Calculated properties

Na4O9P2Ti [Cmme] by HSEsol → theoretical lowest direct band-gap energy E_dir 4.552 eV
Al4SSe3 [P3m1], under biaxial strain of +1.5% in the (0001) plane by MACE-MPA-0+D3(BJ) (machine-learned potential) → V/N 24.2 Å³ per atom
C3HfTaW [P3m1] by PET-OMAD-S (machine-learned potential) → Hill-averaged shear modulus GH 167.0 GPa, Young's modulus (Voigt–Reuss–Hill average) 422.2 GPa, C11 509.0 GPa, C12 175.9 GPa, C13 213.1 GPa, C33 464.1 GPa
FeCoPd2 [F-43m] by GGA-PBEsol → theoretical E_gap 0.00 eV
Br3Cl3Cs2Pb2 [Cm], under biaxial strain of -1.6% in the (100) plane by DFT-LDA → electron effective mass 0.26 m0
O6Si2Zr [C222], uniaxial strain ∥ [010]: -2% by GGA-PBEsol → lattice constant a 5.201 Å, lattice constant b 9.721 Å, c-axis lattice parameter 6.079 Å, D_calc 2.630 g/cm^3, nearest-neighbor distance averaged over all atoms 1.658 Å, min. Zr–1NN distance 1.945 Å
N2NbTa [P3m1] by PET-OMat-S (machine-learned potential) → E_form -0.75 eV atom⁻¹
K3Cd2Cl7 [I4/mmm] by GGA-PBE → electron effective mass 0.44 m0
2H-Ag by SevenNet-l3i5 (machine-learned potential) → energy relative to fcc 5.29 meV/atom
O6SnSr2Ti [Fm-3m], uniaxial strain ∥ [110]: -0.8% by GGA-PBE → theoretical E_gap 3.12 eV
AlGa2InS6 [R3], uniaxially strained by +3% along [11-20], zero transverse strain by PBE+D3 → ΔE vs. the undeformed cell 7.185 meV/atom, uniaxial tensile stress (negative in compression) 3.826 GPa
AgCrSSe [R3m] by GGA-PBE → max. atomic spin moment ms 2.966 μ_B
Ge2O6Sn [C2], under biaxial strain of -2.4% in the (001) plane by GGA-PBE → V/N 15.1 Å³ per atom
CoF6K2Ni [P4/mmm], under biaxial strain of +1% in the (001) plane, other dimensions fixed by GGA-PBEsol (remark: doubtful: the run may have ended in a false, metastable or unconverged electronic or spin state) → nearest-neighbor distance averaged over all atoms 2.158 Å, min. Co–1NN distance 2.017 Å, maximum distance from Co to its first-shell neighbors 2.019 Å
AlInN3Sc [Imm2], uniaxial strain ∥ [100]: -1% by PET-OMat-S+D3(BJ) (machine-learned potential) → ΔE vs. the undeformed cell 1.421 meV/atom, uniaxial tensile stress (negative in compression) -4.222 GPa
MoVS3Te [P3m1], +1.2% biaxial strain in the (0001) plane by PBE+D3(BJ) → εzz (z normal to the (0001) plane) -0.440 %
HfZr2Ta5Si4 [Cmm2] by DFT-LDA → DOS within ~0.4 eV of EF 0.578 states/eV per atom
C2HfN3Zr4 [R-3m], uniaxial strain ∥ [0001]: +2.4% by GGA-PBE → theoretical E_gap 0.00 eV
A15 V3Si [Pm-3n], +0.5% biaxial strain in the (111) plane by GGA-PBEsol → V/N 12.6 Å³ per atom [observed: unstrained V3Si (Pm-3n): volume 13.30 Å³/atom (diffraction)]
Ba3SrZr2O8 [Amm2] by GGA-PBEsol → theoretical lowest direct band-gap energy E_dir 3.132 eV
AlCuSe4Si [Aem2] by DFT-LDA (remark: doubtful: it includes the strain energy of another functional's geometry) → E_form -0.41 eV atom⁻¹
GaGe [F-43m], on the lattice of SnGe by GGA-PBEsol → nearest-neighbor distance averaged over all atoms 2.648 Å, avg. NN distance at the Ga site (4 neighbors) 2.648 Å
Bi2MnTe4 [R-3m], uniaxial strain ∥ [11-20]: -1.5% by DFT-LDA → V/N 29.9 Å³ per atom [observed: unstrained Bi2MnTe4 (R-3m): volume 31.69 Å³/atom (diffraction)]
C, sheet by GGA-PBEsol (remark: doubtful) → electron work function 4.31 eV
HfPtSSe3, sheet by GGA-PBE (remark: doubtful) → EA 4.74 eV
LuAlZrO5 [Amm2], at 6 GPa by MS2 → theoretical E_gap 3.75 eV
BaHfO2 [R3m] by DFT-LDA → average vF 2.023 10⁵ m/s
hexagonal diamond Si, uniaxial strain ∥ [0001]: +0.8% by modified Tersoff (force field) → V/N 20.2 Å³ per atom [observed: unstrained Si (Fd-3m): volume 20.02 Å³/atom (298 K, diffraction)]
SSe3Sn4Te4, sheet, isotropic in-plane strain of +2% by BLYP (remark: doubtful) → electron work function 5.43 eV
rhodochrosite (CMnO3), uniaxial strain ∥ [11-20]: -0.5% by PBE+U → theoretical E_gap 3.85 eV
AsBi4ITe4 [C2/m], under biaxial strain of +2% in the (100) plane by PBE+D3(BJ) → ΔE vs. the undeformed cell 4.651 meV/atom, average of the two in-plane principal stresses (tension taken as positive) 1.114 GPa
AuCo2 [P6_3/mmc], under 6 GPa by SevenNet-l3i5 (machine-learned potential) → V/N 13.0 Å³ per atom